Computed values

PET-OMat-S (machine-learned potential) predicts that PbSn9 in C2 (remark: without LO-TO splitting) has a highest phonon wavenumber at q = 0 (without LO–TO splitting) of 121 cm^-1. PET-OMat-S (machine-learned potential) gives titanium nickel silicide (TiNiSi<sub>4</sub>) in R-3m (remark: without LO-TO splitting) a highest phonon wavenumber at q = 0 (without LO–TO splitting) of 391 cm^-1. MACE-MPA-0 (machine-learned potential) predicts that zirconium indium bismuth telluride (Zr<sub>2</sub>InBiTe<sub>2</sub>) in P-4m2 (remark: without LO-TO splitting) has a highest phonon wavenumber at q = 0 (without LO–TO splitting) of 184 cm^-1. GFN1-xTB (tight binding) predicts that ordered Ge<sub>0.75</sub>Si<sub>0.25</sub> in R3m (-2.4% (11-20) biaxial strain) (remark: without LO-TO splitting) has a highest phonon wavenumber at q = 0 (without LO–TO splitting) of 345 cm^-1. PET-OMAD-S (machine-learned potential) predicts that ordered AgGa<sub>0.5</sub>Al<sub>0.5</sub>S<sub>2</sub> in I-4 (+1.6% (001) biaxial strain) (remark: without LO-TO splitting) has a highest phonon wavenumber at q = 0 (without LO–TO splitting) of 421 cm^-1. PBE predicts that rock-salt YAs in Fm-3m (remark: without LO-TO splitting) has a highest phonon wavenumber at q = 0 (without LO–TO splitting) of 177 cm^-1. LDA predicts that ordered Hg<sub>0.75</sub>Zn<sub>0.25</sub>Te in P-4m2 (remark: without LO-TO splitting) has a highest phonon wavenumber at q = 0 (without LO–TO splitting) of 177 cm^-1. PET-OMAD-S (machine-learned potential) gives Al<sub>3</sub>PAs<sub>2</sub> in P3m1 (remark: without LO-TO splitting) a highest phonon wavenumber at q = 0 (without LO–TO splitting) of 424 cm^-1. LDA predicts that ordered GaSe<sub>0.5</sub>S<sub>0.5</sub> in P-6m2 (remark: without LO-TO splitting) has a highest phonon wavenumber at q = 0 (without LO–TO splitting) of 351 cm^-1. Measurements on GaSe0.5S0.5 (alloy, layered hexagonal, P63/mmc) find a highest zone-centre phonon of 340 cm⁻¹ (Raman spectroscopy). PET-OMAD-S+D3(BJ) (machine-learned potential) gives ZrTiN2Br2 in Pmm2 (remark: without LO-TO splitting) a highest phonon wavenumber at q = 0 (without LO–TO splitting) of 682 cm^-1. PBE predicts that C15 NaPt<sub>2</sub> in Fd-3m (remark: without LO-TO splitting) has a highest phonon wavenumber at q = 0 (without LO–TO splitting) of 232 cm^-1. PET-MAD-S 1.6 (machine-learned potential) predicts that gallium aluminum indium nitride (GaAlInN<sub>3</sub>) in P3m1 (remark: without LO-TO splitting) has a highest phonon wavenumber at q = 0 (without LO–TO splitting) of 688 cm^-1.